Simulation summary

Task: estimate the PET-OMAD-S (machine-learned potential) result for ordered InAs0.5Sb0.5 (space group No. 122).
Answer: volume per atom 31.3 A^3/atom

Task: estimate the HSE06 result for In16PoS15Se8 (space group Cm).
Answer: lattice parameter a 14.94 Å, lattice constant b 14.95 Å and c-axis lattice parameter 13.66 Å

Q: What does HISS give for a slab cut parallel to the (100) plane of Al2CaSe4 (ca. 7 Å thick, in the ordered crystal's own setting, outermost Se sites occupied by S)?
A: The calculated smallest valence-to-conduction band gap at the same k-point is 4.662 eV.

Task: estimate the HSE06 result for the (100) surface of TiV6Mn2 (space group C2/m) (17.6 Å film) (remark: doubtful: it includes the strain energy of another functional's geometry).
Answer: γ_surf 3.40 J m-2

Q: What does WC give for Rh2Mo (space group No. 11)?
A: The electronic density of states near the Fermi level (within about 0.4 eV) is 0.796 states/eV per atom.

Q: What does r²SCAN give for a neutral Y vacancy in FeYSi (space group No. 129) (24-atom supercell, referenced to the pure elements)?
A: The formation energy is 3.39 eV.

Q: What does SevenNet-0+D3(BJ) (machine-learned potential) give for YHBrI (space group P-3m1)?
A: The volume per atom is 23.7 A^3/atom.

Q: What does LDA give for AlGa5P4As2 (010) (space group No. 8) (slab thickness = 17.5 Å)?
A: The E_vac − E_CBM is 4.47 eV.

Q: What does HISS give for Ta3Hf2Si4 (010) (space group No. 14) (slab thickness = 10.2 Å)?
A: The calculated energy band gap is 0.00 eV.

Task: estimate the GGA-PBEsol result for Mo-site Sn in GaMo2C MAX phase (sublattice concentration 1/16).
Answer: substitution energy 3.32 eV

Q: What does N12 give for neutral antisite Sn on the Ge sublattice (site 3 of 4) in ordered Sn0.5Ge0.5Te (space group No. 8) (48-atom supercell, referenced to the pure elements) (remark: doubtful: it includes the strain energy of another functional's geometry)?
A: The formation energy is -0.42 eV.

Q: What does sX-LDA give for Cu-site Pt in CuSiO3 (copper(II) metasilicate) (space group No. 51) (sublattice concentration 1/6) (remark: not the ground state; doubtful)?
A: The calculated widest band gap in the vicinity of the Fermi level is 4.464 eV.
Measurements on undoped CuSiO3 (dehydrated dioptase, R-3) find a band gap of 3.52 eV (powder, 300 K, UV-VIS reflectance).

Q: What does optPBE-vdW give for a neutral Cs vacancy in MgLiCsS2 (space group No. 119) (supercell of 25 atoms)?
A: The total magnetic moment per cell is 0.951 μ_B and the maximum site-projected spin moment is 0.083 μ_B.

Task: estimate the r²SCAN result for Li substituting for Cu in SrNiCuGa (space group R3m) (1 in 8).
Answer: substitution energy 0.18 eV

Task: estimate the GGA-PBEsol result for a (110) film of NbPt4Pd2 (about 11 Å thick (on the ordered crystal's own axes), with Au for the outermost Pd).
Answer: WF 5.28 eV

Q: What does GGA-PBEsol give for Al2Mn3B2 (100) (space group No. 65) (slab thickness = 7.1 Å) (remark: doubtful)?
A: The net spin moment is 0.65 Bohr magnetons per atom.

Q: What does GGA-PBEsol give for Cu2YLiP2 (10-10) (space group No. 164) (slab thickness = 10.2 Å)?
A: The γ_surf is 1.71 J m-2.

Task: estimate the r2SCAN+D3(BJ) result for an ultrathin sheet of Ga3In3SSe5 (space group No. 8) (1 monolayer) (remark: doubtful).
Answer: E_vac − E_CBM 4.06 eV

Q: What does GGA-PBEsol give for In-site Pb (site 2 of 2) in InTlBr3 (space group No. 146) (sublattice concentration 1/6) (remark: doubtful: the moment doesn't fit the electron count, so bands are partly filled on this k-mesh)?
A: The total magnetic moment per cell is 0.556 μ_B and the maximum site-projected spin moment is 0.108 μ_B.

Task: estimate the TM result for ZrHfN2O (100) (space group No. 107) (slab thickness = 4.0 Å).
Answer: calculated smallest valence-to-conduction band gap at the same k-point 3.424 eV

Q: What does MACE-MPA-0 (machine-learned potential) give for ZrLa2CaO6 (space group No. 14)?
A: The volume per atom is 14.9 A^3/atom.

Q: What does r²SCAN give for O-site N (4-fold site) in CoBaSe2O8 (space group No. 148) (sublattice concentration 1/24)?
A: The calculated widest band gap in the vicinity of the Fermi level is 1.313 eV and the calculated energy of the lowest unoccupied state relative to the highest occupied state is 0.000 eV.

Q: What does HSE06 give for a neutral Au vacancy (5-fold site) in Ga4AgAu3Sr2 (space group No. 115) (30-atom supercell, referenced to the pure elements) (remark: doubtful: it includes the strain energy of another functional's geometry)?
A: The formation energy is 1.59 eV.

Q: What does r2SCAN+D3(BJ) give for TiCl3 (titanous chloride) (space group No. 15)?
A: The maximum site-projected spin moment is 0.826 μ_B.

Task: estimate the HSE06+D3(BJ) result for W4S4Te3Se (space group No. 8).
Answer: calculated energy band gap 0.46 eV

Task: estimate the r²SCAN result for Fe-site Mn (site 1 of 4) in NiPtCo4Fe4 (space group No. 99) (sublattice concentration 1/16).
Answer: electronic density of states near the Fermi level (within about 0.4 eV) 0.448 states/eV per atom, spin polarization near EF -42.26 %, total magnetic moment per cell 80.6 μ_B and maximum site-projected spin moment 3.449 μ_B

Task: estimate the r2SCAN+SOC result for a neutral Al vacancy in TaCu2Al (space group P4mm) (32-atom cell).
Answer: electronic density of states near the Fermi level (within about 0.4 eV) 0.447 states/eV per atom

Task: estimate the WC result for BeK4P2 (11-20) (space group No. 166) (slab thickness = 11.0 Å).
Answer: E_vac − E_CBM 2.14 eV

Task: estimate the HSE06 result for the (010) surface of MgHg2SSe2 (space group Cmc21) (7.3 Å film).
Answer: γ_surf 0.25 J m-2

Q: What does r²SCAN give for a neutral Al-on-Ag antisite in Co2AgAl2 (space group R3m) (35-atom cell, from the pure elements)?
A: The formation energy is -0.86 eV.

Q: What does LDA give for InAl3Zn2Si2N8 (space group No. 5) (remark: doubtful: it includes the strain energy of another functional's geometry)?
A: The ΔHf is -1.45 eV/atom.

Task: estimate the GGA-PBEsol result for Y2Hf3Zn2 (space group R3m).
Answer: electronic density of states near the Fermi level (within about 0.4 eV) 0.699 states/eV per atom